Formula & Space group & System & experiment & Method & Result \\
\hline
LaBiO & P4/nmm & compare: mixture & - & PBEsol against the same mixture relaxed again & formation energy with respect to competing phases (PBEsol) 23 meV/atom \\
KSnCl3 & Pna21 & - & - & r2SCAN+rVV10 & crystallographic density D$_{x}$ 2.86 g cm⁻³; energy relative to the most stable decomposition products 17 meV/atom; cohesive energy E$_{c}$ 3.32 eV per atom \\
WMo$_{2}$C$_{3}$ & R32 & Cu in dilute solid solution & - & DFT-r2SCAN & dissolution energy of copper 3.93 eV; solution energy of Cu at the solubility limit 3.93 eV; ΔV$_{rel}$(Cu) -1.0 Å3; change in heat of solution ΔH$_{sol}$ on going from the elemental reference to saturation 0.00 eV \\
RhPtBi$_{2}$ & P-3m1 & (10-11) face, slab: large & - & RPBE & H adsorption energy (RPBE) -0.07 eV; S adsorption energy (RPBE) -0.23 eV; RPBE adsorption energy difference E$_{ads}$(H) − E$_{ads}$(S) 0.16 eV \\
ordered RbGa$_{0.5}$Al$_{0.5}$F$_{3}$ & Fm-3m & - & - & r2SCAN+rVV10 & average volume per atom 15.7 A^3/atom \\
Y3NiSn3 & C2/m & - & - & DFT-r2SCAN & crystallographic density D$_{x}$ 6.61 g cm⁻³; energy relative to the most stable decomposition products 15 meV/atom; cohesive energy E$_{c}$ 4.60 eV per atom; N(E$_{F}$) 0.50 per eV per atom \\
TaWFeCoGeSi & Pmm2 & - & - & DFT-r2SCAN & compression modulus 226 GPa \\
K$_{2}$PtAs$_{2}$ & Cmcm & - & - & r2SCAN+rVV10 & crystallographic density D$_{x}$ 5.15 g cm⁻³; energy relative to the most stable decomposition products 9 meV/atom; cohesive energy E$_{c}$ 3.41 eV per atom \\
GeSi3 & P-3m1 & - & - & r2SCAN+rVV10 & average volume per atom 20.7 A^3/atom \\
disilicon dinitride oxide & Imm2 & - & Si2ON2 (Cmc21): formation enthalpy -888 kJ/mol (powder, 298.15 K, Knudsen-cell mass spectrometry) & DFT-r2SCAN & E$_{form}$ -1.80 eV per atom \\
Th2O2S & P-3m1 & (01-13) surface & - & DFT-r2SCAN & work function Φ 1.96 eV \\
α-tristrontium phosphate & R-3m & - & density 4.53 g/cm³ (trigonal) & DFT-HSE06 & theoretical minimum direct band gap 7.57 eV; crystallographic density D$_{x}$ 4.49 g cm⁻³; energy relative to the most stable decomposition products -27 meV/atom \\
Hf$_{3}$Mo$_{2}$Si$_{4}$ & P2$_{1}$2$_{1}$2$_{1}$ & (101) face & - & DFT-r2SCAN & surface energy per unit area 2.11 J m⁻² \\
LaLuVO$_{5}$ & Pnma & - & - & DFT-HSE06 & E$_{form}$ -3.31 eV per atom \\
magnesium chromate(VI) & R-3c & - & MgCrO4 (Cmcm): volume 11.78 Å³/atom (diffraction) & DFT-r2SCAN & average volume per atom 13.7 A^3/atom \\
Rh$_{6}$PdHg$_{3}$Ga$_{6}$ & P4/mmm & - & - & a learned potential, on slabs that it relaxed and DFT didn't & weighted surface energy ⟨γ⟩ from the Wulff construction (slabs optimised with an ML potential, not with DFT) 1.11 J m⁻²; area fraction of the dominant facet family in the Wulff shape (MLIP-relaxed slabs, no DFT relaxation) 51 %; flatness of the equilibrium crystal shape from slabs relaxed with a machine-learning potential rather than DFT 2.25; elongation of the Wulff construction from slabs optimized with a machine learning interatomic potential but not with DFT 1; sphericity of the equilibrium crystal shape from slabs relaxed with a machine-learning potential rather than DFT 0.80 \\
Ba$_{2}$Ru$_{2}$Cu$_{4}$P$_{5}$ & I4/mmm & - & - & DFT-r2SCAN & magnetic moment per atom 0.00 Bohr magnetons per atom \\
NaGaGeO4 & R3 & - & - & DFT-r2SCAN & E$_{form}$ -1.98 eV per atom \\
CuSc$_{5}$S$_{8}$ & F-43m & - & - & DFT-r2SCAN & theoretical band gap 1.23 eV \\
LiGe$_{2}$N$_{3}$ & Cmc2$_{1}$ & - & - & DFT-r2SCAN & E$_{form}$ -0.45 eV per atom \\
CdBe4Te5 & Imm2 & - & - & r2SCAN+rVV10 & E$_{form}$ -0.44 eV per atom \\
Ra$_{2}$P$_{2}$S$_{6}$ & P2$_{1}$/c & - & - & r2SCAN+rVV10 & compression modulus 28 GPa \\
Cu₂HgSnTe₃S & #8 & - & - & r2SCAN+rVV10 & shear modulus 21 GPa; elastic modulus (E) 55 GPa \\
Y$_{3}$GeTe$_{2}$ & I4/mmm & - & - & DFT-r2SCAN & average volume per atom 28.3 A^3/atom \\
hafnium digermanide & Fddd & - & - & DFT-r2SCAN & crystallographic density D$_{x}$ 10.19 g cm⁻³; cohesive energy E$_{c}$ 5.14 eV per atom; N(E$_{F}$) 0.316 per eV per atom \\
SrY$_{2}$Ga$_{2}$O$_{7}$ & I4/mmm & - & - & r2SCAN+rVV10 & shear modulus 80 GPa; elastic modulus (E) 207 GPa \\
In$_{7}$Ga$_{16}$SbN$_{24}$ & Pm & - & - & an optimally tuned hybrid (PBE-based) & tuned short-range Fock exchange fraction α 6.1 %; Wannier spread Ω of the orbital used for tuning 4.66 Å² \\
SrCe$_{2}$O$_{4}$ & R-3m & - & - & DFT-r2SCAN & compression modulus 110 GPa \\
ScCu$_{2}$As$_{2}$ & P-3m1 & - & - & r2SCAN+rVV10 & average volume per atom 16.9 A^3/atom \\
Sc3Ti4WN8 & I4/mmm & - & - & DFT-r2SCAN & magnetic moment per atom 0.00 Bohr magnetons per atom \\
MnInCr4Se8 & F-43m & (100) surface & - & DFT-r2SCAN & ΔE_H* (r2SCAN) 0.33 eV; *OH adsorption energy ΔE from r2SCAN -0.41 eV; E$_{ads}$(H) − E$_{ads}$(OH) (r²SCAN) 0.74 eV \\
Pd$_{4}$Hg$_{2}$SbTe$_{2}$ & P6$_{3}$/mmc & - & - & DFT-r2SCAN & average volume per atom 21.4 A^3/atom \\